Simulation summary

Q: What does DFT-HSE06 give for SnHfSi₂O₈ (Cm, no. 8) (remark: doubtful: it includes the strain energy of another functional's geometry)?
A: The energy relative to the Pm order with 22% unlike pairs is -9.029 meV/atom.

Q: What does PBE+U give for Gd3ReC7 (Cmcm)?
A: The formation energy is 0.21 eV/atom.

Task: estimate the DFT-HSE06 result for RbZn₄As₃ (P4/mmm, no. 123) (uniaxial strain ε = -0.8% along [110]).
Answer: theoretical band gap 0.71 eV
Experiment gives unstrained RbZn4As3 (P4/mmm) a band gap of 0.58 eV (polycrystal, Arrhenius fit of intrinsic resistivity above 595 K).

Q: What does WC give for La-123 (Ba₂LaCu₃O₇)?
A: The density of states within about 0.4 eV of the Fermi level is 0.494 states/eV per atom.

Task: estimate the DFT-PBEsol result for ScInN₂ (C2/m, no. 12) (+2% biaxial strain parallel to (001)).
Answer: longest distance from In to its first shell of neighbours 2.378 Å and strain normal to the (001) plane -1.167 %

Q: What does PET-OMat-S (machine-learned potential) give for SnGe₃ (I-42d, no. 122)?
A: The formation energy is 0.03 eV/atom.

Q: What does MACE-MPA-0 (machine-learned potential) give for antifluorite Na₂Se (uniaxial strain ε = +2% along [001])?
A: The energy relative to the unstrained cell is 1.314 meV/atom and the uniaxial stress, positive in tension is 0.787 GPa.

Task: estimate the DFT-r2SCAN result for a sheet of GeO.
Answer: theoretical smallest direct gap 3.314 eV

Q: What does DFT-PBE give for SiGeO₄ (Cmmm, no. 65)?
A: The density is 5.141 g/cm³, the mean distance to the nearest neighbour is 1.823 Å, the lattice constant a is 6.126 Å, the lattice constant b is 6.202 Å, the lattice constant c is 2.801 Å and the mean distance from the Si site to its 6 nearest neighbours is 1.813 Å.

Q: What does DFT-PBEsol give for ZrS₂ (Pca2₁, no. 29) (uniaxial strain ε = +1.5% along [100])?
A: The electron effective mass is 0.79 m_e.

Q: What does SevenNet-l3i5 (machine-learned potential) give for Ru₃CoNi₄ (P2/m, no. 10)?
A: The bulk modulus is 247 GPa.

Q: What does DFT-r2SCAN give for Fe₃Ni₃C₂ (C2, no. 5)?
A: The magnetic moment is 0.94 μB/atom.

Task: estimate the rVV10 result for WMoSe2Te2 (P-6m2).
Answer: theoretical smallest direct gap 0.682 eV

Task: estimate the PET-MAD-S 1.6 (machine-learned potential) result for Sn5GeSi4 (R3m).
Answer: shear modulus (Hill average) 26.41 GPa, Young's modulus (Hill average) 68.29 GPa, elastic constant C11 88.32 GPa, elastic constant C12 34.44 GPa, elastic constant C13 34.60 GPa and elastic constant C33 114.1 GPa

Q: What does DFT (LDA) give for a sheet of WS₂?
A: The ionization potential is 5.92 eV.

Q: What does DFT (LDA) give for In2Cd (I4/mmm) (on the lattice of Hg2Cd)?
A: The density of states within about 0.2 eV of the Fermi level is 0.440 states/eV per atom.